First-principles data

optPBE-vdW gives AgCuHgSnTe4 (space group I-4, tetragonal) (at 8 GPa) a volume of 29 Å³/atom. GAM predicts that MoNb2TaW2 (space group Amm2, orthorhombic) has a volume of 17 Å³/atom. GGA-PBEsol predicts that LiTe2V (space group P63/mmc, hexagonal) (ε_biax = -1% in the (0001) plane) has a volume of 21 Å³/atom. MACE-MPA-0 (machine-learned potential) gives AsBaISr (space group R3m, rhombohedral) (ε_biax = -0.8% in the (11-20) plane) a volume of 39 Å³/atom. GGA-PBEsol gives AgCuSc (space group I4mm, tetragonal) a volume of 16 Å³/atom. LDA predicts that NaSSb (space group P21/m, monoclinic) has a volume of 27 Å³/atom. rVV10 gives BrCl2In (space group C2/m, monoclinic) a volume of 28 Å³/atom. optB88-vdW predicts that NZnZr2 (space group R-3m, rhombohedral) has a volume of 16 Å³/atom. GGA-PBEsol predicts that O6Os2Sr (space group P-31m, trigonal) (ε_biax = +1.5% in the (0001) plane) has a volume of 14 Å³/atom. rVV10 predicts that GeSc2Se4 (space group R3m, rhombohedral) has a volume of 25 Å³/atom. rev-vdW-DF2 gives L10 PdPt a volume of 15 Å³/atom. LDA gives ZrGeO4 (space group Cmmm) (-1.5% biaxial strain in the (010) plane) a volume of 11 Å³/atom. Experiment gives unstrained ZrGeO4 (I41/a) a volume of 10.41 Å³/atom (diffraction).